Compound	Space group	System	Method	Remark	Result	experimental value
tetragonal copper(I) iodide	-	2D slab, 3-layer-thick film	PBE+D3(BJ)	-	cleaving energy 0.4 J m-2	-
TaWS₂Se₂	P-6m2	substitutional Bi on the Ta site, x_Bi = 11.1%	PBE+D3(BJ)	-	lattice parameter along the a axis 3.293 angstrom; c-axis length 12.49 angstrom; average distance from the dopant site to its 6 nearest neighbors 2.787 angstrom; volume change per atom 1.254 %	-
SiC	I-4m2	N substituting for C, under +1% of biaxial strain in the (001) plane, 1 in 27	DFT-r2SCAN	doubtful: it includes the strain energy of another functional's geometry	energy of substitution -0.4 eV	-
ScInAl₂O₆	P-3m1	substitutional Zn on the Al site, 1-in-6 replacement	SevenNet-0+D3(BJ) (machine-learned potential)	-	energy of substitution 5.0 eV	-
wurtzite CdTe	P63mc	(11-20) surface, 9.2 Å film	DFT-HSE06	-	calculated lowest direct band-gap energy E_dir 2.484 eV	CdTe (P63mc): band gap 1.47 eV (film, UV-Vis absorption)
HfMoN₂	P-6m2	-	DFT (LDA)	-	DOS near E_F (about ±0.4 eV) 0.423 states/eV per atom	-
SiGeC₂O₈	P1	-	DFT-PBE	-	formation energy referenced to the Cc phases of SiCO₄ and GeCO₄ 8.643 meV per atom	-
HZO (HfZrO₄)	P2₁	(001) slab, 15.7-Å-thick slab	DFT-PBE	-	conduction band minimum below the vacuum level 1.4 eV	-
α-chromium	-	-	PET-MAD-S 1.6 (machine-learned potential)	-	volume 11 Å³ per atom	volume 11.99 Å³/atom (diffraction)
Hg₄ZnTe₅	P1	-	Stillinger-Weber (force field)	-	volume 33 Å³ per atom	-
TiMoAlC(11-20) slab	P-3m1	6.0-Å-thick slab	DFT-PBEsol	-	mean distance to the closest neighbouring atom 2.189 angstrom; film thickness measured between the outermost atomic centers 4.771 angstrom; shortest interatomic distance 1.982 angstrom	-
2H-aluminum phosphide(11-20) slab	-	3.9-Å-thick slab	DFT-HSE06	-	calculated E_gap 3.0 eV	bulk AlP (zincblende, F-43m): band gap 2.41 eV (298 K, indirect)
TiTaSi4	F222	(110) surface, 6.2 Å film	DFT (LDA)	-	DOS near E_F (about ±0.2 eV) 0.620 states/eV per atom	-
Al2InGa9N12	Cm	-	rev-vdW-DF2	-	hole effective mass (harmonic mean over directions) 0.442 m0	-
Ti6CN5	C2/m	(100) surface, 4.5 Å film	DFT-PBEsol	-	electron work function 3.0 eV	-
NiFe	Cmmm	-	DFT-PBE	-	volume 11 Å³ per atom	NiFe (P4/mmm): volume 11.49 Å³/atom (diffraction)